When the (10-10) surface of CaCu2Al (space group R-3m) (12.1 Å film) is calculated with GGA-PBEsol, the N(E) within ~0.2 eV of EF is 0.506 states/eV per atom. We ran GGA-PBEsol on the (001) surface of AuSn (space group Pnma) (5.6 Å film) and found that its specific surface energy is 0.6 J m-2. We ran r²SCAN on P at the Se position (PSe) (site 1 of 4) in 6R-tantalum diselenide (site fraction 1/16) (remark: doubtful: the cells may differ in a second way, such as a distortion that only some of them made, so their differences needn't come from the stated change) and found that its N(E) within ~0.4 eV of EF is 0.488 states/eV per atom. We ran MACE-MPA-0 (machine-learned potential) on In2SnSiO6 (space group P31m) and found that its mean atomic volume is 16 Å³ per atom. When the (110) facet of monoclinic Pb2 S3 Se3 Sn4 (space group No. 10) (film thickness 7.2 Å) is calculated with DFT-LDA, the E_vac − E_VBM is 5.1 eV. We ran BEEF-vdW on a neutral As vacancy (VAs) (next to 4 In) in trigonal Al1 As2 In5 N4 (space group No. 156) (pure-element reservoirs, 36-atom supercell) (remark: doubtful: it includes the strain energy of another functional's geometry) and found that its defect formation energy is -1.7 eV. We ran r²SCAN on the (100) facet of tetragonal Cs2 Sn1 Te4 Zn1 (space group No. 121) (film thickness 9.0 Å) and found that its specific surface energy is 0.2 J m-2. When a neutral La vacancy (VLa) in hexagonal In3 La3 Pt2 (space group No. 189) (pure-element reservoirs, 24-atom supercell) is calculated with rMS-RPBEl (remark: doubtful: it includes the strain energy of another functional's geometry), the defect formation energy is 3.3 eV. We ran HSE on a (11-20) film of BaAlSnH (about 11 Å thick (on the ordered crystal's own axes), with Cl for the outermost H) and found that its theoretical E_gap is 0.8 eV. When the (0001) facet of hexagonal In1 Pd3 (space group No. 194) (film thickness 15.9 Å) is calculated with r²SCAN, the electron work function is 4.8 eV. We ran GGA-PBEsol on cubic Au4 Ba1 Bi1 (space group No. 216) and found that its N(E) within ~0.4 eV of EF is 0.311 states/eV per atom, its isotropic shear modulus μ (Hill approximation) is 25.05 GPa, its polycrystalline Young's modulus (Hill) is 69.13 GPa, its elastic tensor component C11 is 124.5 GPa, its elastic tensor component C12 is 81.71 GPa and its elastic tensor component C44 is 27.84 GPa. When the (100) facet of tetragonal Rh2 Sc1 Si2 (space group No. 139) (film thickness 3.9 Å) is calculated with r²SCAN, the specific surface energy is 2.0 J m-2. When a neutral Ga vacancy in HfRuPdGa (space group I-4m2) (32-atom cell, from the pure elements) is calculated with PET-MAD-S 1.6 (machine-learned potential), the defect formation energy is 2.6 eV. When monoclinic Gd2Ge2O7 (gadolinium pyrogermanate) (space group No. 12) is calculated with r²SCAN, the effective mass of electrons is 0.43 mₑ. We ran MS-B86bl on the (110) facet of tetragonal As1 In2 Sb1 (space group No. 122) (film thickness 6.7 Å) and found that its electron affinity is 4.3 eV. When monoclinic Cu3 Ga9 In2 La6 Zn10 (space group No. 3) (distant dopant pair) is calculated with GGA-PBEsol, the pair interaction energy (negative = attractive) is 0.191 eV. We ran vdW-DF-C09 on the (110) surface of Rh2NiGe (space group Fm-3m) (4.2 Å film) and found that its electron work function is 4.8 eV. We ran sX-LDA on orthorhombic Sr2 Zn3 (space group No. 64) and found that its theoretical E_gap is 0.0 eV. When Pb at the Ga position (PbGa) (site 2 of 3) in trigonal Ga2 Sc3 Zn1 (space group No. 164) (site fraction 1/12) is calculated with r²SCAN, the unit-cell parameter a is 4.743 Å, the lattice parameter c is 11.63 Å, the average bond length at the dopant site (8 nearest neighbors) is 2.993 Å and the lattice volume change on a per-atom basis is 1.716 %. When Ir at the Cu position (IrCu) (site 2 of 2) in tetragonal As1 Cu3 Se4 (space group No. 121) (site fraction 1/12) is calculated with r²SCAN+SOC (remark: doubtful: it includes the strain energy of another functional's geometry), the substitution energy E_sub is 1.2 eV. When OsOCl2 (space group Immm) is calculated with r²SCAN+D3(BJ), the N(E) within ~0.4 eV of EF is 0.196 states/eV per atom. We ran HSE06+D3 on NaCN4H3O (space group Pmma) and found that its unit-cell parameter a is 6.324 Å, its b-axis length is 5.793 Å, its lattice parameter c is 5.584 Å, its D_calc is 1.787 g/cm3, its mean nearest-neighbour (NN) spacing is 1.272 Å and its average layer spacing d_avg is 5.584 Å. Measurements on it find a = 6.45, b = 5.868, c = 5.624 Å (diffraction, on the paper's own axes). We ran HSE on the (010) surface of HfZrBi (space group Pnma) (7.8 Å film) and found that its electron work function is 3.5 eV. When the (0001) facet of hexagonal AmCl3 (americium(III) chloride) (space group No. 176) (film thickness 4.1 Å) is calculated with HSE03 (remark: doubtful: it includes the strain energy of another functional's geometry), the specific surface energy is -0.1 J m-2. When rhombohedral Al1 Mn3 Sc2 (space group No. 166) is calculated with AM05 (remark: doubtful: it includes the strain energy of another functional's geometry), the formation energy per atom is -0.2 eV/atom. We ran LDA (VWN) on the (010) facet of orthorhombic Ag1 Pt1 Y1 (space group No. 63) (film thickness 19.0 Å) and found that its N(E) within ~0.2 eV of EF is 0.440 states/eV per atom. We ran SG4 on trigonal Sc2C (discandium carbide) (space group No. 164) and found that its N(E) within ~0.4 eV of EF is 0.833 states/eV per atom. We ran HSE on trigonal Be2 Mg1 P2 (space group No. 164) and found that its unit-cell parameter a is 3.634 Å, its lattice parameter c is 6.199 Å, its D_calc is 2.443 g/cm3, its mean nearest-neighbour (NN) spacing is 2.293 Å and its shortest nearest-neighbor distance is 2.198 Å. As measured, it has a = 3.65, c = 6.222 Å (Guinier X-ray powder diffraction). We ran GGA-PBEsol on Pb at the As position (PbAs) in monoclinic As2 Mg1 Pd7 Sb2 (space group No. 12) (site fraction 1/8) (remark: doubtful) and found that its substitution energy E_sub is 0.9 eV. When a neutral Y vacancy (site 1 of 2) in Y3Sc2In3N8 (space group C2/m) (32-atom cell) is calculated with r²SCAN (remark: doubtful: the moment doesn't fit the electron count, so bands are partly filled on this k-mesh), the total spin moment per cell is 2.876 μ_B and the maximum spin magnetic moment on a single atom is 0.496 μ_B. When a neutral Cd-on-Sn antisite (CdSn) in orthorhombic Cd1 Mg3 O8 Sn2 (space group No. 44) (28-atom supercell) is calculated with r²SCAN+D3(BJ)-ATM, the theoretical widest DOS gap near the Fermi level EF is 1.953 eV and the theoretical occupied-unoccupied gap is 0.000 eV. When the (010) surface of Li2TlCl3 (space group Immm) (12.8 Å film) is calculated with r²SCAN+SOC, the electron affinity is 3.1 eV.